crystal	space group	method	result	measured
BeCo	Pm-3m	r2SCAN	atomic volume 8.5 Å³ per atom	volume = 8.85 Å³/atom (diffraction)
GST124 (GeSb2Te4)	R-3m	LAK	formation energy from the elements 0.13 eV/atom	formation enthalpy = -79.14 kJ/mol, or -0.1172 eV/atom (layered tetradymite-like, 298 K, silver-saturated, extrapolated from 455-505 K, EMF of galvanic cells)